ordered Hf0.25Zr0.5Ti0.25O2 (space group I-4, no. 82), +2% strain along the [110] axis, no transverse cell relaxation by MACE-MPA-0 (machine-learned potential) => energy relative to the unstrained structure 3.457 meV atom⁻¹, axial stress under uniaxial loading (tensile positive) 4.872 GPa
Ru3Ni (space group Pmmm, no. 47), biaxial ε∥ = +1%, (001) plane by PBE => electronic density of states near the Fermi level (within about 0.2 eV) 1.214 states/eV per atom, mean carrier speed at the Fermi energy 3.767 10⁵ m/s, energy relative to the unstrained structure 4.523 meV atom⁻¹, avg. in-plane stress (+ = tension) 5.382 GPa
Sc3CoC4 (space group Immm, no. 71) by LDA => electronic density of states near the Fermi level (within about 0.2 eV) 0.379 states/eV per atom
ThPt2 (space group Fd-3m) by PBEsol => volume 19 A^3/atom
NaBiO2 (space group R-3m, no. 166) by WC => volume 15 A^3/atom; vs observed: NaBiO2 (C2/c): volume = 15.60 Å³/atom (diffraction)
Mn2CoNi (space group Pmmm) by MEAM (force field) => volume 12 A^3/atom
B11 TiAg (space group P4/nmm), +0.75% biaxial strain in the (001) plane by PBE => lattice strain perpendicular to the (001) planes -0.833 %
hexagonal Na3Sb (space group P63/mmc) by PBEsol => a 5.319 angstrom, unit cell dimension c 9.460 angstrom, density ρ 2.733 g cm⁻³, mean nearest-neighbour (NN) spacing 3.108 angstrom; vs observed: a = 5.355, c = 9.496 Å (Na3As type), density = 2.67 g/cm³ (Na3As type)
La2LuScO6 (space group Pm, no. 6) by MACE-MPA-0 (machine-learned potential) => VRH shear modulus G 40.11 GPa, VRH Young's modulus 104.0 GPa, Poisson's ratio (Voigt–Reuss–Hill average) 0.296, longitudinal sound velocity vl (polycrystalline) 4.824 km/s, aggregate shear-wave velocity VS 2.595 km/s, Debye temperature from elastic wave velocities 338.5 K
ordered MgS0.25Se0.75 (space group P-6m2, no. 187) by HSE06 => calculated band gap 3.2 eV
MnBi (space group P63/mmc, no. 194), biaxial ε∥ = -0.75%, (11-20) plane by PET-OMat-S (machine-learned potential) => volume 23 A^3/atom
w-BN by r2SCAN => calculated band gap 5.7 eV; vs observed: BN (hexagonal, P63/mmc): band gap = 5.96 eV (quasi-direct)
NiFe7N2 (space group P4/mmm, no. 123) by r2SCAN (remark: doubtful: it includes the strain energy of another functional's geometry) => formation energy from the elements -0.1 eV per atom
CuAu-ordered Ga2PAs (space group P-4m2) by PBE => wavenumber of the lowest-lying optical phonon at the Brillouin zone centre (negative if imaginary) 88.81 cm^-1
BiSbTe3 (space group Cc, no. 9) by PBEsol (remark: doubtful: the gap is so narrow that the bands may be inverted) => harmonic mean of the directional hole effective masses 0.551 m_e; vs observed: BiSbTe3 (R-3m): hole mass = 0.14 m_e (single crystal, cyclotron mass, field normal to sample surface, p-type metallic sample, Shubnikov-de Haas oscillations)
beta-quartz SiO2, +1.6% (0001) biaxial strain, out-of-plane dimension fixed by Vashishta (force field) => energy relative to the unstrained structure 2.301 meV atom⁻¹, avg. in-plane stress (+ = tension) 1.671 GPa